C6H2N6O2 (P21/c): theory against experiment

Volume: calculated: r2SCAN+rVV10 10.13 Å³/atom | measured: 10.51 Å³/atom (100 K, diffraction)